First-principles data

Ti-Ir-Ni compound Ti4IrNi3 (R-3m, rhombohedral) | DFT-PBEsol | formation energy -0.51 eV per atom
MnAs2O6 (P-31m), spins 120° spiral | DFT-HSE06 | largest spin moment on one atom 4.619 μB | energy relative to the parallel start -5.429 meV per Mn atom
In-Co-Au-Sn compound In2CoAu3Sn3 (P3m1, trigonal) | DFT-PBEsol (remark: not the ground state) | density of states within about 0.2 eV of the Fermi level 0.767 states/eV per atom | spin polarisation near the Fermi level -56.58 % | largest spin moment on one atom 1.605 μB
Ca-In compound CaIn (Pm-3m, cubic), in the CaLi lattice | HSE12s+SOC | theoretical band gap 0.00 eV
C16 Co2 F24 S8 (P-1, triclinic) | r²SCAN+rVV10 | lattice constant a 7.859 Å | lattice constant b 9.497 Å | lattice constant c 9.835 Å | density 2.469 g/cm³ | mean distance to the nearest neighbour 1.434 Å
Hf-Ru-Co compound Hf5Ru4Co (P4/mmm, tetragonal) | DFT-PBEsol | theoretical band gap 0.00 eV
Sc-Hf-Li compound Sc5HfLi4 (P4/mmm, tetragonal) | DFT-HSE06 | volume 21.8 Å³ per atom
C3 Ge7 Si4 (R3m, rhombohedral), (0001) in-plane biaxial strain of +2.4%, no out-of-plane cell relaxation | DFT-r2SCAN | mean distance to the nearest neighbour 2.149 Å | shortest distance from Si to its first shell of neighbours 1.890 Å | longest distance from Si to its first shell of neighbours 2.414 Å
Ga8 S3 Se5 (P3m1, trigonal), -1% biaxial strain parallel to (0001) | PBEsol+D3(BJ) | volume 21.9 Å³ per atom
Ti-Ni-Cu compound Ti2Ni3Cu3 (R32, rhombohedral) | SCAN+rVV10 (remark: doubtful: it includes the strain energy of another functional's geometry) | formation energy -0.29 eV per atom
magnesium nickel tin oxide MgNiSn2O6 (R3, rhombohedral), AFM stacking of FM (0001) layers | DFT-PBEsol | net magnetic moment 0.00 μB per atom
Pb3CdSSe3 (Imm2), -1% uniaxial strain along [100] | rVV10 | volume 28.0 Å³ per atom
yttrium scandium selenide YScSe (P4/nmm, tetragonal) | DFT (LDA) | volume 20.3 Å³ per atom
Ag-In-Sn compound Ag3In2Sn2 (I4mm, tetragonal), +1% biaxial strain parallel to (001) | DFT-PBEsol | strain normal to the (001) plane -1.695 %
Ti-Co-Pt-Al compound TiCo2PtAl2 (Amm2, orthorhombic), in the TiCo2NiAl2 lattice | DFT-r2SCAN | mean distance to the nearest neighbour 2.451 Å | mean distance from the Pt site to its 8 nearest neighbours 2.540 Å
beryllium selenide BeSe (P63/mmc, hexagonal) | DFT-PBEsol | lattice constant a 3.489 Å | lattice constant c 5.510 Å | density 5.030 g/cm³ | mean distance to the nearest neighbour 2.440 Å [experiment: BeSe (sphalerite, F-43m): density 4.315 g/cm³]
MnSn2 (I4/mcm) | DFT (LDA) | volume 18.0 Å³ per atom [experiment: volume 20.13 Å³/atom (diffraction)]
anti-CdI2-type Ti2O, shear strain of +2.25% between the [0001] and [1-100] directions | TM | density of states within about 0.2 eV of the Fermi level 0.352 states/eV per atom | mean Fermi velocity 3.989 10⁵ m/s | energy relative to the unstrained cell 2.208 meV/atom | shear stress 2.528 GPa
Heusler YPd2Bi | DFT (LDA) | density of states within about 0.4 eV of the Fermi level 0.340 states/eV per atom
magnesium tin sulfide MgSnS2 (P4/nmm, tetragonal) | DFT-HSE06 (remark: doubtful) | onset of strong absorption (10 per μm) 2.151 eV | extinction coefficient at 589 nm 0.336
MgAl2P2 (P63/mmc) | DFT-PBEsol | formation energy -0.45 eV per atom
Mg4HgTe5 (R-3m) | DFT-r2SCAN | density of states within about 0.2 eV of the Fermi level 0.169 states/eV per atom
barium hafnium selenide Ba2HfSe4 (P21/m, monoclinic) | DFT-r2SCAN | theoretical band gap 2.54 eV
Cd4GeSiO8 (P2/m) | DFT-HSE06 | theoretical band gap 2.43 eV
scheelite-type BaWO4 (I41/a), started as I41/a | DFT-PBEsol | elastic constant C33 83.04 GPa | elastic constant C44 26.75 GPa | Poisson's ratio (Hill average) 0.324 | longitudinal speed of sound in a polycrystal 3.860 km/s | transverse speed of sound in a polycrystal 1.971 km/s | elastic Debye temperature 258.5 K
molybdenum palladium telluride MoPd5Te (P4/mmm, tetragonal) | DFT-PBEsol | formation energy -0.09 eV per atom
Hf-Fe-Cd compound HfFeCd4 (F-43m, cubic) | DFT-HSE06 (remark: not the ground state) | net magnetic moment 0.25 μB per atom
Co-In compound CoIn8 (P-62m, hexagonal) | DFT-r2SCAN | lattice constant a 7.791 Å | lattice constant c 4.017 Å | density 7.688 g/cm³ | mean distance to the nearest neighbour 2.804 Å | shortest distance from In to its first shell of neighbours 2.722 Å | longest distance from In to its first shell of neighbours 3.225 Å
B8 BaO, at p = 8 GPa | DFT-r2SCAN | theoretical band gap 2.85 eV [experiment: BaO (rocksalt, Fm-3m) at ambient pressure: band gap 4.0 eV]
Br6 C6 (P21/c, monoclinic), in the C6Cl6 lattice | HSE06+D3(BJ) (remark: doubtful: the cell isn't fully relaxed) | theoretical band gap 3.52 eV
HgZn6Te7 (I-4m2) | r²SCAN-L | theoretical smallest direct gap 1.121 eV
vanadium tungsten nitride V2WN3 (P3, trigonal), +2% biaxial strain parallel to (0001) | DFT-r2SCAN | strain normal to the (0001) plane -0.972 %